Calculated properties

Formula	Symmetry	Theory	Mean atomic volume [A^3/atom]	experiment
MgGaAlS4	I-4	r2SCAN	22.1	-
Cd₂SnSiP₄	I4̄	r²SCANh	23.2	-
SrMg₄Tl₂	P4₂/mnm	r2SCAN	26.3	-
strontium tellurate	Pbcn	r²SCANh	15.3	volume 15.40 Å³/atom (295 K, diffraction)